Computed values

* ordered Ti0.25Zr0.75Co [No. 47]: MACE-MPA-0 (machine-learned potential) Hill-averaged shear modulus G_H 32.15 GPa, Hill-averaged Young's modulus 89.38 GPa, ν_H 0.390, longitudinal wave speed c_L in a polycrystal 4.895 km/s, transverse sound velocity v_t of the polycrystalline aggregate 2.076 km/s, elastic-constant Debye temperature T_D 280.2 K
* hexagonal ZnSe, -0.75% uniaxial strain along [1-100]: PBEsol calculated band-gap energy 1.3 eV; vs experiment: unstrained ZnSe (wurtzite, P63mc): band gap = 2.8 eV (0 K, direct)
* Pt3Co [No. 129]: r2SCAN+rVV10 net magnetization 0.7 μB/atom; vs experiment: Co0.25Pt0.75 (Pm-3m): saturation moment per atom = 0.61 μB
* CuAg2AsTe4 [No. 82], on the lattice of Ag2CuPTe4: r2SCAN DOS within ~0.2 eV of E_F 0.186 states/eV per atom
* Rh4VMn3 [No. 229]: PET-OMat-S (machine-learned potential) Hill-averaged shear modulus G_H 48.35 GPa, Hill-averaged Young's modulus 130.7 GPa, second-order elastic constant C11 173.6 GPa, second-order elastic constant C12 133.1 GPa, second-order elastic constant C13 133.8 GPa, second-order elastic constant C33 173.0 GPa
* MnAgNaTe2 [No. 8], at 1 GPa: HSE06 net magnetization 0.0 μB/atom
* Cd8Pt [No. 139]: PBEsol (remark: doubtful: the cell is unstable against strain in DFT) second-order elastic constant C11 79.67 GPa, second-order elastic constant C12 87.70 GPa, second-order elastic constant C13 64.84 GPa, second-order elastic constant C33 106.3 GPa, second-order elastic constant C44 -4.61 GPa
* Al2CdNi3 [No. 123]: PET-OMat-S (machine-learned potential) second-order elastic constant C44 83.19 GPa, ν_H 0.311, longitudinal wave speed c_L in a polycrystal 5.404 km/s, transverse sound velocity v_t of the polycrystalline aggregate 2.831 km/s, elastic-constant Debye temperature T_D 400.0 K
* Sc2LaSi4 [No. 71], -1.5% biaxial strain in the (001) plane: MACE-MPA-0 (machine-learned potential) energy difference ΔE with respect to the unstrained lattice 5.439 meV atom⁻¹, half-trace of the in-plane stress tensor (compression negative) -3.047 GPa
* Sc2SSe2 [No. 12]: AM05 formation energy from the elements -1.8 eV/atom
* ZnScCsF6 [No. 149]: DD-r2SCANH calculated smallest direct gap 11.52 eV
* Cd2Pb2SSe3 [P3m1]: PBEsol formation energy from the elements -0.4 eV/atom
* Nb3BC3 [Imm2]: HSE06 calculated band-gap energy 0.0 eV
* Rb2AsSiH [P21/m]: GW (G0W0 from r2SCAN) calculated smallest direct gap 1.651 eV
* Cr3MoNbC2 [No. 8], +2% uniaxial strain along [001]: HSEsol calculated band-gap energy 0.0 eV
* CrNi3Se2S2 [Cmm2]: LDA DOS within ~0.2 eV of E_F 1.020 states/eV per atom